r²SCAN+rVV10 run on ordered Rb0.5Na0.5MnP [P4/nmm, #129] finished: cell volume per atom = 21.2 Å³/atom
PBE run on Cs2NaCuCl4 [Fddd, #70] finished: cell volume per atom = 33.9 Å³/atom
PBE run on La2TmMg [P4/mmm] finished: cell volume per atom = 32.5 Å³/atom
r²SCAN run on Sr2Cu2O5 [Cmcm, #63] finished: cell volume per atom = 12.7 Å³/atom
r²SCAN run on Ba5CdGe3 [P63/mcm] finished: cell volume per atom = 36.1 Å³/atom
LAK run on NaBaP [P-62m, #189] finished: cell volume per atom = 28.8 Å³/atom [experimental value: volume = 28.37 Å³/atom (diffraction)]
r²SCAN+U run on NaMn2O4 [P21] finished: cell volume per atom = 10.0 Å³/atom
r²SCAN run on Na2Pd2O3 [P21/m] finished: cell volume per atom = 13.0 Å³/atom
r²SCAN run on NiPt6Be [Fm-3m] finished: cell volume per atom = 14.1 Å³/atom
r²SCAN run on gamma'-MoC [P63/mmc] finished: cell volume per atom = 10.2 Å³/atom
r²SCAN run on K3LaF6 [P-3m1, #164] finished: cell volume per atom = 18.5 Å³/atom
r²SCAN run on LaAg4F12 [Im-3, #204] finished: cell volume per atom = 17.2 Å³/atom
r²SCAN run on CaO [I-43m, #217] finished: cell volume per atom = 22.3 Å³/atom [experimental value: CaO (Fm-3m): volume = 13.97 Å³/atom (293 K, diffraction)]
r²SCAN run on Mn6CuBi6 [P-62m, #189] finished: cell volume per atom = 23.0 Å³/atom
r²SCAN run on KBO2 [Cmc21, #36] finished: cell volume per atom = 14.3 Å³/atom [experimental value: KBO2 (R-3c): volume = 14.37 Å³/atom (diffraction)]
r²SCAN run on Rh13Cu2 [I4/mmm, #139] finished: cell volume per atom = 13.4 Å³/atom
PBE run on Cs2PbI4 [Fd-3m, #227] finished: cell volume per atom = 63.0 Å³/atom
r²SCAN run on Sr2Cu3As4 [P-4m2, #115] finished: cell volume per atom = 20.2 Å³/atom
r²SCAN run on Ba2AlTaN4 [I-4, #82] finished: cell volume per atom = 17.1 Å³/atom
r²SCAN run on URe4B4 [P42/nmc, #137] finished: cell volume per atom = 12.0 Å³/atom
r²SCAN run on Fe2GeS4 [I-42m, #121] finished: cell volume per atom = 20.9 Å³/atom
r²SCAN+rVV10 run on Cs2TcBr5 [P4/mmm, #123] finished: cell volume per atom = 38.1 Å³/atom
PBE run on Rb2Se3 [Cmc21, #36] finished: cell volume per atom = 35.7 Å³/atom [experimental value: volume = 34.02 Å³/atom (diffraction)]
PBE run on ZrAs [Cmcm] finished: cell volume per atom = 19.7 Å³/atom [experimental value: ZrAs (P63/mmc): volume = 20.16 Å³/atom (diffraction)]